{"formula": "CrGa2S4", "sg": "P-3m1", "case": "-1.5% biaxial strain in the (0001) plane", "xc": "HSE06", "theoretical band gap [eV]": 0.00}
{"formula": "Zn₃CdBi₂P₂N₈", "sg": "P1, No. 1", "xc": "vdW-DF-cx", "remark": "doubtful: it includes the strain energy of another functional's geometry", "formation enthalpy [eV per atom]": -0.25}
{"formula": "eta-AuSn₄", "sg": "Ccce, No. 68", "xc": "HSE06", "minimum optical phonon frequency ω_min at the Γ point (imaginary modes negative) [cm^-1]": 33.28}
{"formula": "Na₂SnGeTe₄", "sg": "Fmm2, No. 42", "xc": "r2SCAN", "remark": "without LO-TO splitting", "maximum zone-center phonon frequency (no LO-TO splitting) [cm^-1]": 223}
{"formula": "Ni5SbTe2", "sg": "I4/mmm", "case": "at 8 GPa", "xc": "rVV10", "remark": "without LO-TO splitting", "maximum zone-center phonon frequency (no LO-TO splitting) [cm^-1]": 268}
{"formula": "Ga₅Al₃Sb₈", "sg": "P3m1, No. 156", "xc": "HSE06", "theoretical band gap [eV]": 0.89}
{"formula": "BeRuTi₂", "sg": "P4/mmm, No. 123", "xc": "PBEsol", "density of states N(E) averaged over approximately EF ± 0.4 eV [states/eV per atom]": 0.492, "isotropic shear modulus μ (Hill approximation) [GPa]": 87.49, "polycrystalline Young's modulus (Hill) [GPa]": 225.7, "highest Gamma-point phonon wavenumber of the calculated cell [cm^-1]": 480.1, "alloy formation enthalpy from the Pm-3m parent compounds BeTi and RuTi [meV per atom]": 47.84, "Poisson's ratio from the Hill-averaged bulk and shear moduli": 0.290}
{"formula": "Na₂HfF₆", "sg": "P-62m, No. 189", "xc": "r2SCAN", "remark": "without LO-TO splitting", "maximum zone-center phonon frequency (no LO-TO splitting) [cm^-1]": 519}
{"formula": "SrGe4Se2S3", "sg": "Immm", "xc": "r2SCAN", "remark": "doubtful", "orientationally averaged electronic relative permittivity εr,∞": 20.41, "isotropically averaged refractive index n(λ → ∞)": 4.518}
{"formula": "Y₃Se₂SF₃", "sg": "R32, No. 155", "xc": "PBEsol", "compression modulus [GPa]": 103}
{"formula": "NaH₂N", "sg": "P-42₁m, No. 113", "case": "-1% biaxial strain in the (001) plane", "experiment": "unstrained NaH2N (Fddd): volume = 11.79 Å³/atom (diffraction)", "xc": "LDA", "V/N [Å^3/atom]": 8.6}
{"formula": "HfMo₂NbN₄", "sg": "Pmm2, No. 25", "xc": "LDA", "remark": "doubtful: the average over energy may be far from the value at the Fermi level itself, and can even change the other way", "density of states N(E) averaged over approximately EF ± 0.2 eV [states/eV per atom]": 0.302}
{"formula": "Ba₂Ag₂IBr₅", "sg": "Cm, No. 8", "xc": "PET-OMat-S (machine-learned potential)", "isotropic shear modulus μ (Hill approximation) [GPa]": 7.18, "polycrystalline Young's modulus (Hill) [GPa]": 19.22, "highest Gamma-point phonon wavenumber of the calculated cell [cm^-1]": 140.3, "alloy formation enthalpy from the C2/m parent compounds BaAgI₃ and BaAgBr₃ [meV per atom]": 5.622, "Poisson's ratio from the Hill-averaged bulk and shear moduli": 0.339, "vL (polycrystal) [km/s]": 2.529}
{"formula": "LiVN2", "sg": "I-42d", "xc": "HSE06", "theoretical band gap [eV]": 2.32}
{"formula": "Ag2CdPbS2Se2", "sg": "Fmm2", "xc": "r2SCAN", "V/N [Å^3/atom]": 27.0}
{"formula": "Ta₅Nb₃Pt₂", "sg": "Amm2, No. 38", "xc": "r2SCAN+D3(BJ)+SOC", "theoretical band gap [eV]": 0.00}
{"formula": "B2 CoAl", "sg": "Pm-3m", "case": "+3% shear strain between [001] and [110]", "xc": "MEAM (force field)", "minimum optical phonon frequency ω_min at the Γ point (imaginary modes negative) [cm^-1]": 275.5}
{"formula": "YScO₄", "sg": "Cm, No. 8", "xc": "r2SCAN+D3(BJ)-ATM", "remark": "doubtful", "mh* (harmonic average over directions) [m₀]": 1.942}
{"formula": "NbPtS₃Se", "sg": "P3m1, No. 156", "xc": "r2SCAN+D3(BJ)", "remark": "without LO-TO splitting", "maximum zone-center phonon frequency (no LO-TO splitting) [cm^-1]": 382}
{"formula": "MgVGe", "sg": "P4/nmm", "xc": "PET-MAD-S 1.6 (machine-learned potential)", "V/N [Å^3/atom]": 16.8}
{"formula": "GaAl₂PAs₂", "sg": "I-4m2, No. 119", "case": "+3.6% biaxial strain in the (001) plane", "xc": "PBEsol", "a [Å]": 4.108, "c-axis lattice parameter [Å]": 16.14, "ρ [g cm⁻³]": 3.712, "mean nearest-neighbour (NN) spacing [Å]": 2.446, "minimum first-shell distance around As [Å]": 2.471, "d_max from As to its first coordination shell [Å]": 2.478}
{"formula": "VGa2F4", "sg": "I4/mmm", "xc": "HSE06", "theoretical band gap [eV]": 0.00}
{"formula": "ZrSi₂C₃", "sg": "Pmm2, No. 25", "xc": "r2SCAN", "remark": "without LO-TO splitting", "maximum zone-center phonon frequency (no LO-TO splitting) [cm^-1]": 822}
{"formula": "Ir3ZnGa2", "sg": "P4/mmm", "xc": "LDA", "remark": "doubtful: it includes the strain energy of another functional's geometry", "formation enthalpy [eV per atom]": -0.36}